{"compound": "FeRh2Al3", "space_group": "P4/mmm, tetragonal", "system": "(110) face, 6.2 Å film", "method": "HISS", "net moment [μB/atom]": 0.33}
{"compound": "SrCo2Sb2", "space_group": "I4/mmm, tetragonal", "system": "(100) face, 8.6 Å film", "method": "hybrid DFT (HSE06)", "net moment [μB/atom]": 0.60}
{"compound": "CrIr3", "space_group": "P63/mmc, hexagonal", "method": "r2SCAN+rVV10", "net moment [μB/atom]": 0.23}
{"compound": "CsNiBr3", "space_group": "P63/mmc, hexagonal", "system": "(11-20) face, 7.4 Å film", "method": "hybrid DFT (HSE06)", "net moment [μB/atom]": 0.40}
{"compound": "MnFe3Ni", "space_group": "I4mm, tetragonal", "method": "DFT (PBEsol)", "net moment [μB/atom]": 1.67}
{"compound": "TlCuBiCl6", "space_group": "C2, monoclinic", "system": "(100) face, 10.4 Å film", "method": "GAM", "net moment [μB/atom]": 0.11}
{"compound": "HoNi2B2C", "space_group": "I4/mmm, tetragonal", "method": "hybrid DFT (HSE06)", "net moment [μB/atom]": 0.74, "measured": "saturation moment per atom = 1.667 μB (single crystal, in a saturating field, 2 K, SQUID magnetisation)"}
{"compound": "CrAl", "space_group": "Imma, orthorhombic", "system": "(110) face, 11.0 Å film", "method": "TASK", "remark": "doubtful", "net moment [μB/atom]": 0.59}